SevenNet-l3i5 (machine-learned potential) run on Ga₂Ni₃Ti₃B in No. 38 (remark: doubtful: it relaxed to a cell whose proportions differ from the given one's by over 8%) finished: cell volume per atom = 13.1 Å³/atom
GGA-PBEsol run on Ir₂GeSi in No. 31, -3% uniaxial strain parallel to [100] finished: cell volume per atom = 14.6 Å³/atom
r²SCAN run on AuTe₂Cl in No. 63, at a pressure of 2 GPa finished: cell volume per atom = 26.1 Å³/atom [measured: AuTe2Cl (Cmcm) at ambient pressure: volume 26.16 Å³/atom (diffraction)]
PBE+D3(BJ) run on Al₄NPAs₂ in No. 25 finished: cell volume per atom = 19.9 Å³/atom
PBE+D3(BJ) run on HgCdSbF in No. 187 finished: cell volume per atom = 26.8 Å³/atom
GGA-PBE run on In₃AsSb₂ in No. 156 finished: cell volume per atom = 34.2 Å³/atom
rVV10 run on cubic perovskite SnPbO₃, at a pressure of 5 GPa finished: cell volume per atom = 13.7 Å³/atom [measured: SnPbO3 (Fd-3m) at ambient pressure: volume 15.39 Å³/atom (diffraction)]
r²SCAN+D3(BJ)-ATM run on ZnSnSe₂ in No. 99, at a pressure of 2 GPa finished: cell volume per atom = 24.7 Å³/atom
MACE-MPA-0 (machine-learned potential) run on Eu2MgO3 in Immm, -0.8% biaxial strain in the (010) plane finished: cell volume per atom = 14.1 Å³/atom
SCC-DFTB (tight binding) run on hcp Ag in P63/mmc, started as hcp finished: cell volume per atom = 19.3 Å³/atom [measured: volume 17.81 Å³/atom (diffraction)]
GGA-PBEsol run on cubic HfO₂ in No. 225, at a pressure of 9 GPa finished: cell volume per atom = 10.4 Å³/atom [measured: HfO2 (Fm-3m) at ambient pressure: volume 11.15 Å³/atom (diffraction)]
revTPSS run on Pb3SeTe2 in P-3m1 finished: cell volume per atom = 32.3 Å³/atom
GGA-PBE run on GeHf₂O₆ in No. 21 finished: cell volume per atom = 22.4 Å³/atom
MACE-MPA-0 (machine-learned potential) run on Sc2AlAs3 in P-6m2 finished: cell volume per atom = 20.3 Å³/atom
DFT-LDA run on R-Nb2O5 in C2/m, +1% biaxial strain in the (001) plane finished: cell volume per atom = 13.8 Å³/atom [measured: unstrained Nb2O5 (C2/m): volume 14.64 Å³/atom (diffraction)]
SevenNet-0 (machine-learned potential) run on Nb₂W in No. 69 finished: cell volume per atom = 17.7 Å³/atom
SevenNet-0 (machine-learned potential) run on In₃GaO₆ in No. 146 finished: cell volume per atom = 12.4 Å³/atom
MACE-MPA-0 (machine-learned potential) run on rock-salt ScSe finished: cell volume per atom = 20.3 Å³/atom [measured: volume 20.09 Å³/atom (diffraction)]
r²SCAN+rVV10 run on WGaIn₇Se₇ in No. 156 finished: cell volume per atom = 27.5 Å³/atom
PET-OMat-S (machine-learned potential) run on InGaAlN3 in Cm finished: cell volume per atom = 12.7 Å³/atom
PET-MAD-S 1.6 (machine-learned potential) run on Ge₇Si₉ in No. 156 finished: cell volume per atom = 21.3 Å³/atom
GGA-PBE run on Al₈Fe₄Lu in No. 139 finished: cell volume per atom = 14.4 Å³/atom [measured: volume 14.77 Å³/atom (diffraction)]
DFT-LDA run on NbBa₂ScO₆ in No. 123, biaxially strained by +0.8% in the (001) plane finished: cell volume per atom = 13.8 Å³/atom
AM05 run on AuSbAsI in No. 160 finished: cell volume per atom = 27.3 Å³/atom